Compound & Space group & System & experiment & Theory & Remark & Result \\
\hline
rhombohedral IrCo$_{3}$Si$_{4}$ & No. 146 & +2% [0001] uniaxial strain, lateral dimensions fixed & - & PBE & without LO-TO splitting & highest optical phonon frequency at Γ 401 cm^-1 \\
rhombohedral ordered MgS$_{0.5}$Se$_{0.5}$ & No. 160 & - & - & MACE-MPA-0 (machine-learned potential) & - & volume per atom 25 Å³/atom \\
Ga4N3Cl3 & - & sheet, -2% uniaxial strain along a shortest lattice vector & - & PBE+D3(BJ) & doubtful & electron affinity χ 4.0 eV \\
cubic LuBiAl$_{2}$O$_{6}$ & No. 225 & - & - & MACE-MPA-0 (machine-learned potential) & - & bulk elastic modulus 199 GPa \\
tetragonal Ta$_{2}$NbCo$_{9}$ & No. 123 & under 15 GPa pressure & - & PBE & - & a-axis length 3.567 Å; unit-cell edge length c 10.70 Å; mass per unit volume 12.02 g/cm^3; mean NN distance 2.520 Å; minimum first-shell distance around Nb 2.518 Å; d$_{max}$ from Nb to its first coordination shell 2.522 Å \\
tetragonal SrAg$_{2}$Si$_{2}$ & No. 139 & under 3 GPa pressure & SrAg2Si2 (I4/mmm) at ambient pressure: volume = 20.11 Å³/atom (diffraction) & MACE-MPA-0 (machine-learned potential) & - & volume per atom 20 Å³/atom \\
trigonal ordered Cd$_{0.5}$Zn$_{0.5}$S & No. 156 & (10$\bar{1}$0) biaxial strain, ε = +1.2% & - & PBE & - & volume per atom 23 Å³/atom \\
gamma-silicon nitride & No. 227 & (110) biaxial strain, ε = -0.8% & Si3N4 (amorphous): electron mass = 0.5 m_e (film, approximate value) & BLYP & - & electron effective mass m* 0.39 m_e \\
SnSi3O8 & C2 & - & - & PBEsol & - & volume per atom 16 Å³/atom \\
monoclinic Ba$_{2}$FeInF$_{9}$ & No. 4 & - & - & PBE+U & - & largest atomic spin magnetic moment 3.770 Bohr magnetons \\
trigonal ZrPtSe$_{4}$ & No. 164 & (0001) biaxial strain, ε = +1.6% & - & GFN1-xTB (tight binding) & doubtful: it relaxed to a cell whose proportions differ from the given one's by over 8% & density of electronic states g(E) within roughly 0.2 eV on either side of the Fermi level 0.404 states/eV per atom; strain energy 3.820 meV per atom; mean in-plane stress (negative in compression) 1.646 GPa \\
HfZrN & Cmmm & - & - & r²SCAN & doubtful: it includes the strain energy of another functional's geometry & E$_{form}$ -1.4 eV/atom \\
SnZnO2 & R3m & - & - & PBE & - & volume per atom 16 Å³/atom \\
2H-molybdenum ditelluride & - & uniaxial strain ε = +1% along [11$\bar{2}$0] & unstrained MoTe2 (P63/mmc): volume = 24.96 Å³/atom (diffraction) & r2SCAN+rVV10 & - & volume per atom 26 Å³/atom \\
trigonal HfSi$_{3}$C$_{4}$ & No. 156 & - & - & PBE & - & calculated band gap 0.9 eV \\
indium monosulfide & - & two-dimensional crystal, uniaxial Δa/a$_{0}$ = +2.4%, with a the shortest lattice vector & - & AM05 & - & electron affinity χ 4.5 eV \\
Sn2Cd3Se4Te & I4mm & on the lattice of Sn2Ge3Se4Te & - & LDA & - & mean NN distance 2.810 Å; average distance from the Cd site to its 6 nearest neighbors 2.873 Å \\
Rh5B4 & P63/mmc & - & - & PBEsol & doubtful & density of electronic states g(E) within roughly 0.4 eV on either side of the Fermi level 0.324 states/eV per atom \\
rhombohedral Pb$_{5}$C$_{4}$Ge & No. 160 & - & - & vdW-DF-C09 & - & calculated band gap 0.0 eV \\
Mg3Ir & P63/mmc & +4.5% biaxial strain in the (0001) plane & unstrained Mg3Ir (P63/mmc): volume = 18.43 Å³/atom (diffraction) & PET-OMat-S (machine-learned potential) & - & volume per atom 20 Å³/atom \\
monoclinic YNbPtZn & No. 6 & (001) biaxial strain, ε = -0.5% & - & CHGNet 0.3.0 (machine-learned potential) & doubtful: it relaxed to a cell whose proportions differ from the given one's by over 8% & volume per atom 20 Å³/atom \\
LiGaS2 & P-3m1 & +1.5% biaxial strain in the (0001) plane & unstrained LiGaS2 (Pna21): band gap = 4.15 eV & PBEsol & - & calculated min. direct gap 2.027 eV \\
NaAuC2N2 & R-3 & +0.5% biaxial strain in the (0001) plane & - & r²SCAN & - & calculated min. direct gap 1.811 eV \\
ZrSi5N8 & I-4 & - & - & PBEsol & - & electron effective mass m* 1.01 m_e \\
Mg3Al2N4 & C2/c & +2.4% uniaxial strain along [100], other dimensions held & - & r2SCAN0 & - & calculated min. direct gap 5.124 eV \\
trigonal MgZn$_{5}$Se$_{3}$Te$_{3}$ & No. 156 & applied [11$\bar{2}$0]–[0001] shear of +3.38% & - & PBEsol & - & electron effective mass m* 0.12 m_e \\
Ge2PBr & - & sheet, -1.2% biaxial strain in its plane & - & PBE & - & mean NN distance 2.503 Å; vertical distance between the top and bottom atoms 8.708 Å; minimum first-shell distance around Ge 2.421 Å; d$_{max}$ from Ge to its first coordination shell 2.950 Å \\
hexagonal Dy$_{3}$Mn$_{2}$Co$_{9}$B$_{4}$ & No. 191 & - & - & PBE & 4f levels left out & calculated band gap on the k-point mesh, which may exceed the true gap (0 if below 0.1 eV) 0.00 eV \\
rhombohedral Hf$_{2}$Ti$_{2}$CN$_{3}$ & No. 166 & - & - & rev-vdW-DF2 & doubtful: it includes the strain energy of another functional's geometry & E$_{form}$ -1.8 eV/atom \\
cubic W$_{3}$SiC$_{4}$ & No. 215 & keeping the Sn$_{3}$SiC$_{4}$ lattice & - & LDA & - & density of electronic states g(E) within roughly 0.2 eV on either side of the Fermi level 0.589 states/eV per atom \\
trigonal MoSiC$_{2}$ & No. 156 & (0001) biaxial strain, ε = -0.75% & - & PBE & - & density of electronic states g(E) within roughly 0.2 eV on either side of the Fermi level 0.439 states/eV per atom; strain energy 1.630 meV per atom; mean in-plane stress (negative in compression) -2.980 GPa \\
orthorhombic ordered PbS$_{0.5}$Se$_{0.5}$ & No. 59 & - & - & PBE & - & mass per unit volume 7.634 g/cm^3; mean NN distance 3.019 Å; a-axis length 4.313 Å; b lattice parameter 6.137 Å; unit-cell edge length c 8.637 Å; average distance from the Pb site to its 6 nearest neighbors 3.058 Å \\